BaMn2Bi2 (I4/mmm) | PBEsol | volume 27.3 Å³ per atom
hexagonal TaAl$_5$ (P6$_3$22) | PBEsol (remark: doubtful: it includes the strain energy of another functional's geometry) | formation energy -0.16 eV per atom
cubic Sr$_2$HfPbO$_6$ (Fm$\bar{3}$m), at 3 GPa | mBJ | electron effective mass 0.44 electron masses
Na5LiF6 (C2/m), -1% uniaxial strain along [100] | PBE (remark: doubtful) | hole mass (harmonic mean over directions) 2.567 m_e
trigonal Cs$_4$RhCuC$_4$ (P$\bar{3}$m1), +4.5% biaxial strain in the (11-20) plane | PBEsol | lattice constant a 5.782 Å | lattice constant c 10.59 Å | density 4.208 g/cm³ | mean distance to the nearest neighbour 2.230 Å | shortest distance from C to its first shell of neighbours 1.296 Å | longest distance from C to its first shell of neighbours 1.296 Å
hexagonal AlAsSe$_2$Te$_2$ (P$\bar{6}$m2) | PBE (remark: doubtful) | density of states within about 0.2 eV of the Fermi level 0.594 states/eV per atom
2H-barium manganite (P6$_3$/mmc) | HSE06 | largest spin moment on one atom 2.975 μB; vs experiment: ordered moment = 1.31 μB (for Mn, 1.7 K, neutron powder diffraction)
cubic NaH (sodium hydride) (Fm$\bar{3}$m) | PBE | mean electronic relative permittivity 3.131
trigonal W$_2$Se$_3$Te (P3m1), +0.5% biaxial strain in the (0001) plane | rev-vdW-DF2 | volume 21.9 Å³ per atom
trigonal BaGeMoO$_6$ (P312) | PET-MAD-S 1.6 (machine-learned potential) | elastic constant C44 31.72 GPa | Poisson's ratio (Hill average) 0.336 | longitudinal speed of sound in a polycrystal 5.434 km/s | transverse speed of sound in a polycrystal 2.700 km/s | elastic Debye temperature 370.1 K
orthorhombic GeSiO$_4$ (Cmmm), +1% biaxial strain in the (001) plane | SevenNet-l3i5+D3(BJ) (machine-learned potential) | energy relative to the unstrained cell 2.360 meV/atom | mean in-plane stress, positive in tension 4.287 GPa
monoclinic Na$_3$BN$_2$ (P2$_1$/c), +1.6% biaxial strain in the (100) plane | AM05 | hole mass (harmonic mean over directions) 3.768 m_e
tetragonal SrPbTi$_2$O$_6$ (I4mm), -2.25% uniaxial strain along [001] | PBE | calculated band gap 1.85 eV; vs experiment: Pb0.5Sr0.5TiO3 (alloy): optical gap = 3.55 eV (film)
Sn4CdS3Te2 (R3m) | PBE | density 5.734 g/cm³ | mean distance to the nearest neighbour 2.919 Å | lattice constant a 4.250 Å | lattice constant c 52.13 Å | mean distance from the Cd site to its 6 nearest neighbours 2.859 Å
monoclinic InTaS$_2$Se$_2$ (Pm) | GW (G₀W₀@PBE) (remark: doubtful: the step to a band edge, which was taken from another method's bands, may not hold here) | calculated smallest direct gap 0.703 eV
monoclinic HfCl$_4$ (hafnium tetrachloride) (P2/c) | PBE+D3(BJ) (remark: without LO-TO splitting) | highest zone-center phonon 385 cm⁻¹